First-principles data

Ti (Fm-3m) / GFN1-xTB (tight binding) / bulk elastic modulus 155 GPa; vs experiment: Ti (P63/mmc): bulk modulus 108 GPa (polycrystal, annealed, commercial purity)
CdHg4ZnS6 (Cm) / Stillinger-Weber (force field) / bulk elastic modulus 67 GPa
zinc-blende GaP (F-43m) / DFT (LDA) / bulk elastic modulus 90 GPa; vs experiment: bulk modulus 89.3 GPa
As2N2Zn4Zr (P4/mmm) / MACE-MPA-0 (machine-learned potential) (remark: doubtful: the cell is unstable against strain in DFT) / bulk elastic modulus 113 GPa
CdCl2-type Cl2Ni / r2SCAN+rVV10 / bulk elastic modulus 32 GPa; vs experiment: bulk modulus 25.3 GPa
GeIr3RuSi3 (R3) / MACE-MPA-0 (machine-learned potential) / bulk elastic modulus 297 GPa
CGeSn2 (P3m1) / DFT-PBEsol / bulk elastic modulus 75 GPa
SiHfCN (P4/mmm) / MACE-MPA-0 (machine-learned potential) / bulk elastic modulus 241 GPa
galena (PbS) (Fm-3m), initial space group R3m / DFT-PBE / bulk elastic modulus 51 GPa; vs experiment: bulk modulus 52.8 GPa
CGe8Si3 (Pm) / PET-OMat-S (machine-learned potential) / bulk elastic modulus 72 GPa
Sc2InAlN4 (P4/mmm), on the lattice of Sc2GaAlN4 / DFT-PBEsol / bulk elastic modulus 277 GPa
NPSn2 (R-3m) / PET-OMat-S (machine-learned potential) / bulk elastic modulus 92 GPa
InN (F-43m) / DFT-PBE / bulk elastic modulus 112 GPa; vs experiment: InN (wurtzite, P63mc): bulk modulus 140 GPa (300 K, adiabatic, derived from measured elastic constants)
LaN3Y2 (P-3m1) / DFT-PBEsol / bulk elastic modulus 155 GPa
ordered Hf0.2Ti0.8N (R-3m) / DFT-PBE / bulk elastic modulus 267 GPa
La2Pb (P63/mmc) / PET-OMat-S (machine-learned potential) / bulk elastic modulus 45 GPa
BiIO4Sc2 (P4/mmm) / MACE-MPA-0 (machine-learned potential) / bulk elastic modulus 84 GPa
PtNi2GeSi2 (Pmm2) / DFT-PBEsol / bulk elastic modulus 176 GPa
Li8PbGeO8 (Amm2) / SevenNet-0 (machine-learned potential) / bulk elastic modulus 67 GPa
Sc4GaN5 (I4/mmm) / PET-OMAD-S (machine-learned potential) / bulk elastic modulus 194 GPa
ordered In0.5Ga0.5Se0.75Te0.25 (P3m1) / SevenNet-0+D3(BJ) (machine-learned potential) / bulk elastic modulus 28 GPa
AsGa3PSb (Imm2) / PET-MAD-S 1.6 (machine-learned potential) / bulk elastic modulus 62 GPa
BGaP2 (P-4m2) / PET-OMAD-S (machine-learned potential) / bulk elastic modulus 115 GPa
monoclinic HfO2 (P2_1/c) / DFT-PBE / bulk elastic modulus 204 GPa; vs experiment: bulk modulus 195 GPa (X-ray diffraction under pressure)
C2HfSi (R3m) / PET-OMat-S (machine-learned potential) / bulk elastic modulus 159 GPa
Fe6NiPt (P4/mmm) / PET-OMat-S (machine-learned potential) (remark: doubtful: it relaxed to a cell whose proportions differ from the given one's by over 8%) / bulk elastic modulus 135 GPa
ordered InGa0.5Al0.5O3 (P-6m2) / SevenNet-l3i5 (machine-learned potential) / bulk elastic modulus 171 GPa
Br2IK3 (P-6m2) / DFT-PBEsol / bulk elastic modulus 14 GPa
delta-NNb, in the HfN lattice / PET-OMAD-S (machine-learned potential) / bulk elastic modulus 223 GPa; vs experiment: NNb (Fm-3m): bulk modulus 319 GPa (on a polycrystal)
ordered Sn0.5Ge0.5S (Cm) / revPBE / bulk elastic modulus 29 GPa
cubic CrF6KRb2, in the Rb2AgCrF6 lattice / SevenNet-l3i5 (machine-learned potential) / bulk elastic modulus 49 GPa
C2MgTl2 (P-3m1) / PET-OMAD-S (machine-learned potential) / bulk elastic modulus 62 GPa